Calculated properties

| crystal | symmetry | functional | result | measured |
|---|---|---|---|---|
| Cr4CoAgSe8 | No. 216 | DFT-r2SCAN | ΔEf -0.68 eV atom⁻¹ | - |
| Ga3Ru4Sc2 | No. 12 | DFT-r2SCAN | Sc-site Vzz 2.39 ×10²¹ V/m²; EFG asymmetry (Sc) 0.72; absolute value of the nuclear quadrupole coupling constant of scandium 12.7 MHz; Sc NQR frequency ν_NQR (highest line) 2.57 MHz | - |
| Ag2BaGeTeS3 | No. 1 | r2SCAN+rVV10 | silver 4d occupation number per atom 9.8; barycentre of the filled part of the Ag 4d band referenced to the valence band edge Ev -4.26 eV; barium 5p occupation number per atom 6.0; barycentre of the filled part of the Ba 5p band referenced to the valence band edge Ev -13.62 eV; germanium 4s occupation number per atom 1.2; barycentre of the filled part of the Ge 4s band referenced to the valence band edge Ev -10.96 eV | - |
| Bi2PdFeHf2 | No. 122 | DFT-r2SCAN | average QTAIM atomic volume of Hf 16.0 Å³; average QTAIM atomic volume of Fe 16.6 Å³; average QTAIM atomic volume of Pd 21.9 Å³; average QTAIM atomic volume of Bi 27.4 Å³ | - |
| NpPb2Rb3Se6 | No. 12 | r2SCAN+rVV10 | net magnetic moment μ 0.18 μB/atom | - |
| Li2FeV(P2O7)2 | P1 | r2SCAN+U | cell volume per atom 11.8 Å3/atom | - |
| BiAg3Te3 | No. 148 | r2SCAN+rVV10 | first-order pressure coefficient of the electronic gap 7.5 meV/GPa; computed slope of Eg versus the natural logarithm of volume -0.29 eV; computed hydrostatic deformation potential of the lowest direct gap (dE/d ln V) 0.93 eV; bulk modulus under hydrostatic loading 38.5 GPa | - |
| CsWP2O8 | No. 12 | r2SCAN+U | b-axis electron effective mass 1.5 m_e; electron effective mass me* along the a direction 2.5 m_e | - |
| CdBiO2F | No. 11 | r2SCAN+rVV10 | computed energy gap 3.12 eV | - |
| Ni7Hf | No. 225 | DFT-r2SCAN | Hf-site Vzz 0.00 ×10²¹ V/m² | - |
| AgAl2 | Pmmn | DFT-r2SCAN | absorption cross section per unit volume of a small sphere in water from 400 to 700 nm 7.1 μm²/μm³; absorption cross section per unit volume of a small sphere in water from 700 to 1350 nm 1.6 μm²/μm³ | - |
| Rh5PtS8 | No. 216 | DFT-r2SCAN | platinum 5d occupation number per atom 8.7; barycentre of the filled part of the Pt 5d band referenced to the Fermi energy -3.50 eV; rhodium 4d occupation number per atom 7.9; barycentre of the filled part of the Rh 4d band referenced to the Fermi energy -3.03 eV; sulfur 3p occupation number per atom 4.3; barycentre of the filled part of the S 3p band referenced to the Fermi energy -4.65 eV | - |
| AlVTi2C | No. 123 | DFT-r2SCAN | carbon 2p occupation number per atom 3.4; barycentre of the filled part of the C 2p band referenced to the Fermi energy -3.96 eV | - |
| ZrInF5 | No. 14 | DFT-r2SCAN | bulk modulus under hydrostatic loading 29.0 GPa | - |
| PtHg2Cs2Br8 | No. 12 | r2SCAN+rVV10 | formation energy relative to the convex hull 21 meV per atom; cohesive energy 2.61 eV atom⁻¹; crystal density 5.79 g/cm³; formation energy with SOC -0.979 eV atom⁻¹ | - |
| lead magnesium niobate | No. 8 | DFT-HSE06 | computed energy gap 3.37 eV | Pb3MgNb2O9 (alloy, Pm-3m): band gap = 3.41 eV (spectroscopic ellipsometry) |
| ZrCuNaSeS2 | No. 63 | DFT-HSE06 | computed energy gap 1.10 eV | - |
| Ca2P2S6 | No. 14 | DFT-r2SCAN | second-order elastic constant C11 58.4 GPa; second-order elastic constant C12 24.5 GPa; second-order elastic constant C13 24.6 GPa; second-order elastic constant C22 60.9 GPa; second-order elastic constant C23 30.1 GPa; second-order elastic constant C33 55.0 GPa | - |
| Np3AgRb2S8 | No. 1 | r2SCAN+rVV10 | hole effective density of states (Nv) at 300 K 7.1e+19 cm⁻³; ΔE to next VB (same spin) 0.08 eV; energy spacing ΔE between the α- and β-spin valence-band tops 0.24 eV | - |
| IrNiMo2 | No. 25 | DFT-r2SCAN | minimum Mo–Ni interatomic distance 2.65 Å; minimum Mo–Ir interatomic distance 2.66 Å | - |
| PdLiKF6 | No. 149 | r2SCAN with spin–orbit coupling | spin-splitting energy ΔE (VB) 65 meV; magnitude of the conduction-band spin splitting 6 meV | - |
| Rh3TlK2F12 | No. 166 | DFT-r2SCAN | me* 6.20 m_e | - |
| TiAg2Rb2Se4 | No. 21 | r2SCAN+rVV10 | cell volume per atom 28.3 Å3/atom | - |
| K4BiTa3O12 | Im-3m | DFT-r2SCAN | minimum Ta–O interatomic distance 1.96 Å; minimum Bi–O interatomic distance 2.07 Å; minimum K–O interatomic distance 2.85 Å | - |